chernovite-(Y) (YAsO<sub>4</sub>); revPBE+D3; unit-cell parameter a 7.080 Å; c 6.339 Å [lab value: a = 7.039, c = 6.272 Å (chernovite, single crystal)]
alpha-MoSi2 (I4/mmm); MACE-MPA-0 (a learned potential that was trained on PBE), at its own relaxed structure and not DFT's; formation energy -0.51 eV atom⁻¹ [lab value: formation enthalpy -137.1 kJ/mol (298 K, combustion calorimetry)]
B2 TlBr, using the r2SCAN-rVV10 relaxed structure; r²SCAN with spin-orbit coupling, by independent particles and with the shift to HSE06's gap, at long wavelengths; refraction index 2.45; refractive index anisotropy (Δn) 0.000 [lab value: refractive index 2.384 (CsCl type, at 650 nm)]
C15 LuFe<sub>2</sub> (Fd-3m); HSE06; unit-cell parameter a 7.463 Å [lab value: a = 7.222 Å (C15 Cu2Mg type)]
Br3 Mo1 (Pmmn); rVV10; spin moment of molybdenum 1.63 μ_B
monoclinic CuF<sub>2</sub>; PBE0; spin moment of copper 0.82 μ_B [lab value: ordered moment 0.75 μB (for Cu, at 1.9 K, by neutron diffraction, on a powder)]
Ba1 F4 Mg1 (Cmc2<sub>1</sub>); vdW-DF-cx; average volume per atom 14.6 Å³ per atom [lab value: volume 14.53 Å³/atom (250 K, diffraction)]
alpha-CsCl (Pm-3m); PBEsol; static dielectric constant 8.4 [lab value: static permittivity 7.2 (table mostly at 300 K)]
C15 HfV<sub>2</sub> (Fd-3m); AM05; formation energy 0.04 eV atom⁻¹
skutterudite PrRu4P12; OFR2; unit-cell parameter a 8.063 Å [lab value: a = 8.042 Å (filled skutterudite)]
Ga3 Ge2 Nd3 O10 S3 (P-62c); r²SCAN; formation energy -2.35 eV atom⁻¹
Na2CdGe2S6 (Cc); optB86b-vdW; average volume per atom 24.0 Å³ per atom [lab value: volume 23.93 Å³/atom (293 K, diffraction)]
rock-salt CeN; BEEF-vdW; average volume per atom 16.7 Å³ per atom [lab value: volume 15.73 Å³/atom (diffraction)]
gamma-Ge3N4 (Fd-3m); HSE06; bulk modulus 259 GPa [lab value: bulk modulus 295 GPa (powder, high-pressure equation of state)]
antifluorite Li2Te (Fm-3m); revPBE+D3; unit-cell parameter a 6.274 Å [lab value: a = 6.504 Å (antifluorite)]
CsTi3Bi5 (P6/mmm); rVV10; formation energy -0.28 eV atom⁻¹
Eu2 O12 W3 (C2/c); PBE0; net magnetic moment μ 0.71 μ_B/atom
Ba1 Fe2 Se3 (Pnma); LAK; spin moment of iron 3.35 μ_B [lab value: ordered moment 2.8 μB (orthorhombic Pnma, powder, for Fe, neutron scattering)]
P1 Rb1 Se6 (Pca2<sub>1</sub>), using the r2SCAN-rVV10 relaxed structure; HISS; theoretical minimum direct band gap 3.04 eV
Tl4Ta2S11 (P-1); HSE06, corrected for spin-orbit coupling; formation energy -0.61 eV atom⁻¹
cubic CaTiO<sub>3</sub> (Pm-3m); RPBE; theoretical band gap 1.88 eV [lab value: CaTiO3 (Pnma): band gap 3.62 eV]
B20 CrSi; r²SCAN; unit-cell parameter a 4.621 Å [lab value: a = 4.62 Å (B20 (FeSi type))]
B2 TmZn; revPBE+D3; formation energy -0.33 eV atom⁻¹
KIn(TeO3)2 (Pnma), on the r2SCAN structure; HISS; theoretical band gap 4.55 eV
tetragonal BiOBr (P4/nmm); PBE (remark: it relaxed far from the starting structure); unit-cell parameter a 3.948 Å; c 9.459 Å [lab value: a = 3.93, c = 8.13 Å (E0_1 type)]
tetragonal AgInSe<sub>2</sub>; PBE+D3; formation energy -0.35 eV atom⁻¹ [lab value: formation enthalpy -241.8 kJ/mol]
wurtzite GaN (P63mc); HSEsol; static dielectric constant 9.4 [lab value: static permittivity 8.9 (2H)]
wolframite NiWO<sub>4</sub>; PBE; spin moment of nickel 1.51 μ_B [lab value: ordered moment 2.25 μB (single crystal, for Ni, single-crystal neutron diffraction)]
Cl1 Fe1 O1 (Pmmn); vdW-DF-cx, Reuss's bound, as under hydrostatic pressure; bulk modulus 18 GPa [lab value: bulk modulus 45 GPa (Cl1 Fe1 O1 type, 6 K, XRD equation of state)]
B2 C1 Ni2 Y1 (I4/mmm); vdW-DF2; isotropic modulus of rigidity 63.6 GPa; tensile modulus (isotropic) 168 GPa; polycrystalline Poisson's ratio ν 0.320; elastic stiffness constant C<sub>11</sub> 238 GPa; elastic stiffness constant C<sub>12</sub> 115 GPa; elastic stiffness constant C<sub>13</sub> 116 GPa [lab value: C11 279.4 GPa (77 K, ultrasonic phase method), C12 143.9 GPa (77 K, ultrasonic phase method), C13 125 GPa (single crystal, 300 K, resonant ultrasound spectroscopy)]
K2 O4 S1 (Pnma); MS2; bulk modulus 32 GPa
Au1 I1 (P4<sub>2</sub>/ncm); PBEsol; formation energy 0.01 eV atom⁻¹ [lab value: formation enthalpy 0 eV/atom (298 K)]